cubic BiSrLi [No. 216] by DFT (r2SCAN) -> heat of formation -0.85 eV atom⁻¹
monoclinic AuAgP<sub>2</sub>O<sub>6</sub> [No. 5] by DFT-PBE -> heat of formation -1.46 eV atom⁻¹
tetragonal Ir<sub>15</sub>Zr<sub>2</sub>U<sub>3</sub> [No. 123] by DFT (r2SCAN) -> heat of formation -0.75 eV atom⁻¹
orthorhombic Na<sub>4</sub>SiO<sub>4</sub> [No. 63] by hybrid DFT (HSE06) -> heat of formation -2.07 eV atom⁻¹; vs measured: Na4SiO4 (P-1): formation enthalpy -2100 kJ/mol, or -2.42 eV/atom (298 K, Kubaschewski's thermochemical tables)
orthorhombic RbGe<sub>2</sub>Br<sub>5</sub> [No. 40] by r2SCAN+rVV10 -> heat of formation -0.93 eV atom⁻¹
cubic KF<sub>3</sub> [No. 204] by DFT-PBE -> heat of formation -1.25 eV atom⁻¹
MnFe2Co [Fm-3m] by DFT-PBE -> heat of formation 0.08 eV atom⁻¹
rhombohedral Co<sub>3</sub>TeO<sub>6</sub> [No. 146] by r2SCAN+U -> heat of formation -1.29 eV atom⁻¹
tetragonal MnBeSiO<sub>4</sub> [No. 82] by r2SCAN+U -> heat of formation -2.79 eV atom⁻¹
rhombohedral Mn<sub>2</sub>MgNa<sub>2</sub>O<sub>6</sub> [No. 148] by r2SCAN+U -> heat of formation -2.15 eV atom⁻¹
monoclinic HfRb<sub>2</sub>S<sub>3</sub> [No. 12] by DFT (r2SCAN) -> heat of formation -1.66 eV atom⁻¹
tetragonal TiNiLi<sub>2</sub>O<sub>4</sub> [No. 119] by DFT (r2SCAN) -> heat of formation -2.41 eV atom⁻¹
1:2 ordered perovskite Nb<sub>2</sub>CaBa<sub>3</sub>O<sub>9</sub> by DFT (r2SCAN) -> heat of formation -3.25 eV atom⁻¹
rhombohedral ScLu<sub>2</sub>Te<sub>3</sub> [No. 148] by DFT (r2SCAN) -> heat of formation -1.31 eV atom⁻¹
rhombohedral SnPdI<sub>6</sub> [No. 146] by r2SCAN+rVV10 -> heat of formation -0.27 eV atom⁻¹
tetragonal KN<sub>3</sub> by DFT-PBEsol -> heat of formation -0.21 eV atom⁻¹; vs measured: formation enthalpy -1.7 kJ/mol, or -0.004405 eV/atom (298 K, tabulated standard enthalpy of formation)